First-principles data

With PBE+rVV10L, we obtain for tetragonal PbGeTi₂O₆ [I4mm, No. 107] ((001) biaxial strain, ε = -1%) a computed electronic band gap of 1.68 eV.
Calculations on BeBr2 [Ibam] with LDA (VWN) yield a computed electronic band gap of 4.94 eV.
With MACE-MPA-0 (machine-learned potential), we obtain for HfWC2 [P4/mmm] a V/N of 11.3 Å³ per atom.
With DFT-PBEsol, we obtain for monoclinic Ni₂CoRu [C2/m, No. 12] (fixed FeCoNi₂ cell) a density of electronic states g(E) within roughly 0.2 eV on either side of the Fermi level of 1.487 states/eV per atom and an avg. Fermi velocity v_F of 2.363 10⁵ m/s.
Calculations on tetragonal AlMoN₂ [P4/mmm, No. 123] (fixed MoVN₂ cell) with PBEsol+SOC (remark: doubtful) yield a density of electronic states g(E) within roughly 0.2 eV on either side of the Fermi level of 0.506 states/eV per atom.
Calculations on hexagonal CuNi₄La [P6̄m2, No. 187] (under uniaxial strain of +1.5% in the [0001] direction) with DFT-PBE (remark: doubtful) yield a net spin moment of 0.00 μB per atom.
Calculations on olivine-type CoLiPO₄ with revPBE yield a net spin moment of 0.43 μB per atom. Experiment gives CoLiPO4 (Pnma) a saturation moment per atom of 0.5143 μB (olivine, orthorhombic, along b, pulsed-field magnetization).
Calculations on orthorhombic Ta₂GeSi₃ [Amm2, No. 38] with MACE-MPA-0 (machine-learned potential) yield a V/N of 15.0 Å³ per atom.
With DFT-PBEsol, we obtain for hexagonal GaAs [P6₃/mmc, No. 194] a density of states at the Fermi energy of 0.404 states/eV per atom, an avg. Fermi velocity v_F of 8.676 10⁵ m/s and an E − E_ZB of 286.5 meV/atom.
With DFT-PBEsol, we obtain for monoclinic NiZr₃Si₄ [Pm, No. 6] a density of electronic states g(E) within roughly 0.2 eV on either side of the Fermi level of 0.533 states/eV per atom.
Calculations on CuMnSb [I-4m2] (-1% uniaxial strain along [110]) with PET-OMat-S (machine-learned potential) yield a V/N of 18.9 Å³ per atom.
Calculations on orthorhombic HfZrPbBaO₆ [Pmmm, No. 47] with DFT-PBEsol yield an E_form of -3.01 eV atom⁻¹.
Calculations on tetragonal MnPbSe₂ [I4₁/amd, No. 141] with DFT-PBE yield a computed electronic band gap of 0.26 eV.
Calculations on cubic Ba₃GeTe₄ [Pm3̄m, No. 221] with MACE-MPA-0 (machine-learned potential) yield a V/N of 40.7 Å³ per atom.
Calculations on HgZn3S2Se2 [P3m1] with DFT-PBEsol yield a V/N of 22.3 Å³ per atom.
Calculations on Sr2HfTiO6 [P4/m] (-1% uniaxial strain along [001]) with DFT-PBEsol yield a strain energy of 1.258 meV/atom and a longitudinal stress in uniaxial tension (+) or compression (−) of -3.120 GPa.
With DFT-PBE, we obtain for orthorhombic NiPtGe₂ [Pmc2₁, No. 26] (under uniaxial strain of -0.5% in the [100] direction) a V/N of 15.3 Å³ per atom.
Calculations on trigonal MoW₂NbSe₈ [P3m1, No. 156] with DFT (LDA) (remark: doubtful: it includes the strain energy of another functional's geometry) yield an E_form of -0.69 eV atom⁻¹.
With LAK, we obtain for Al3As2Sb [Cm] a harmonic mean of the directional hole effective masses of 0.264 m_0.
Calculations on orthorhombic ReMoS₂Te₂ [Imm2, No. 44] ((001) biaxial strain, ε = +1%) with DFT-PBE (remark: doubtful) yield a density of electronic states g(E) within roughly 0.4 eV on either side of the Fermi level of 0.396 states/eV per atom.
Calculations on zinc-blende InAs [F-43m] (-4.5% biaxial strain in the (001) plane) with PBEsol+D3 (remark: without LO-TO splitting) yield a highest phonon wavenumber at q = 0 (without LO–TO splitting) of 236 cm^-1. When unstrained InAs (F-43m) is measured, the highest zone-centre phonon is 214.8 cm⁻¹.
With PBE+U, we obtain for monoclinic MnTi₃Cs₂O₉ [C2/m, No. 12] an a-axis length of 22.12 Å, a cell length b of 3.827 Å, a c of 12.52 Å and a β angle of the conventional unit cell of 113.7 deg.
With PET-MAD-S 1.6 (machine-learned potential), we obtain for ScGa2AlN4 [Pm] a G_VRH of 84.77 GPa and a modulus of elasticity (Hill average) of 219.5 GPa.
With DFT-PBE, we obtain for orthorhombic NiPtSi₂ [Pmc2₁, No. 26] (remark: doubtful: the average over energy may be far from the value at the Fermi level itself, and can even change the other way) a density of electronic states g(E) within roughly 0.4 eV on either side of the Fermi level of 0.294 states/eV per atom.
Calculations on orthorhombic WTeO₃Se₃ [Cmm2, No. 35] (P = 3 GPa) with DFT-PBE yield a density of electronic states g(E) within roughly 0.2 eV on either side of the Fermi level of 0.648 states/eV per atom.
Calculations on trigonal BeCd₃Se₂Te₂ [P3m1, No. 156] with SevenNet-l3i5+D3(BJ) (machine-learned potential) yield an elastic stiffness c44 of 11.01 GPa, a Poisson's ratio (Voigt–Reuss–Hill average) of 0.375, a longitudinal acoustic velocity (polycrystalline average) of 3.413 km/s, a polycrystalline shear wave velocity of 1.527 km/s and a Debye temperature from elastic wave velocities of 168.0 K.
Calculations on tetragonal VCuKN₂ [P4̄m2, No. 115] with DFT-PBE (remark: doubtful: it includes the strain energy of another functional's geometry) yield an E_form of -0.21 eV atom⁻¹.
With DFT-r2SCAN, we obtain for tetragonal VTaO₅ [I4mm, No. 107] a V/N of 17.0 Å³ per atom. Measurements on VTaO5 (Pnma) find a volume of 16.19 Å³/atom (diffraction).
With r2SCAN+D3(BJ), we obtain for CaF2 [Fm-3m] a V/N of 13.2 Å³ per atom. When CaF2 (Fm-3m) is measured, the volume is 13.59 Å³/atom (298 K, diffraction).
Calculations on orthorhombic InSb [Cmcm, No. 63] with DFT-PBE yield a V/N of 29.3 Å³ per atom. Measurements on InSb (F-43m) find a volume of 34.12 Å³/atom (diffraction).
With DFT-r2SCAN, we obtain for spinel Cr₂CoO₄ a V/N of 10.3 Å³ per atom. Experiment gives it a volume of 10.34 Å³/atom (diffraction).
With HSE06@PBE, we obtain for rhombohedral NaH₆TeO₆F [R3, No. 146] (under uniaxial strain of -1.6% in the [0001] direction) a computed electronic band gap of 5.50 eV.